Computed values

1. zinc-blende SiGe: optB88-vdW calculated minimum direct energy gap 1.173 eV
2. CuPt-type InAlP$_2$ (11$\bar{2}$0), slab thickness = 6.0 Å: GLLB-SC calculated minimum direct energy gap 1.596 eV; vs experiment: Al0.5In0.5P (alloy, F-43m): smallest direct gap 2.69 eV (film, 5 K)
3. rhombohedral InGaSe$_2$ in R3m, freestanding sheet, 1 monolayer: HSE06@PBE calculated minimum direct energy gap 2.466 eV
4. β-silicon nitride (0001), slab thickness = 5.8 Å: optB88-vdW calculated minimum direct energy gap 2.296 eV; vs experiment: bulk Si3N4 (Fd-3m): band gap 5.05 eV